Crystal  Space group  Case  experiment  Theory  Remark  Volume per atom [Å³/atom]
ZnSe  R3m  under biaxial strain of +1% in the (0001) plane  unstrained ZnSe (F-43m): volume 22.76 Å³/atom (diffraction)  DFT (r2SCAN)  -  23.1
AgSbS₁₆F₆  C2/c  P = 1 GPa  AgSbS16F6 (C2/c) at ambient pressure: volume 21.92 Å³/atom (diffraction)  r²SCAN+D3(BJ)-ATM  -  20.3
Rb2K2CdP2  R-3m  -  -  PBEsol+D3  -  36.1
α-AuTi  -  under biaxial strain of +3% in the (110) plane  unstrained AuTi (Pm-3m): volume 17.23 Å³/atom (diffraction)  TM  -  17.3
HfSTe  Aem2  -  -  r²SCAN+D3(BJ)  -  27.0
KSiN₅O₂  P2₁/c  -  -  DFT (PBEsol)  -  15.8
ZnPtHfMg  P4₂/mmc  under biaxial strain of +1.2% in the (001) plane  -  mBEEF  -  16.7
PtPdB  Fdd2  -  -  DFT (PBEsol)  -  12.7
Sn3Te4  R-3m  +1.5% biaxial strain in the (0001) plane  -  rVV10  -  34.5
MgNiGe2  Cmcm  -  -  MACE-MPA-0 (machine-learned potential)  -  17.1
CH6N4O4  P21/c  at 4 GPa  CH6N4O4 (P21/c) at ambient pressure: volume 9.09 Å³/atom (296 K, diffraction)  PBEsol+D3  -  7.2
Nb5MnPt4  P4/mmm  -  -  DFT (r2SCAN)  -  15.9
SnCuYS₃  P2₁/m  under biaxial strain of +3% in the (001) plane  -  DFT (PBEsol)  -  21.4
IrSbS  P21/c  -  IrSbS (Pca21): volume 18.23 Å³/atom (diffraction)  PET-MAD-S 1.6 (machine-learned potential)  -  19.4
TiP-type HfAs  -  -  -  DFT-LDA  -  18.9
SnRh₆Mo  P4/mmm  -  -  DFT (PBEsol)  -  14.4
fcc Ar  Fm-3m  -  -  DFT-LDA  doubtful: the pseudopotential, basis or grid may have caused an error  28.7
YNiAl4Sn2  R-3m  -  -  r²SCAN+rVV10  -  20.8
Zr4LiC2Bi  P-6m2  -  -  vdW-DF-cx  -  18.7
Ag₄Cu₄Ir  I4/mmm  -  -  DFT (r2SCAN)  -  14.4
Sn₂PbBaO₆  Pmm2  under biaxial strain of -4.5% in the (010) plane  -  DFT (r2SCAN)  -  13.2
BiPbF7  P-1  -  -  rVV10  -  15.9
Co₅Mn₃  Pmm2  under biaxial strain of +3% in the (001) plane  -  PET-OMat-S (machine-learned potential)  -  11.0
Mg2NiAl  P63/mmc  -1.5% uniaxial strain along [1-100]  -  EAM (force field)  -  19.0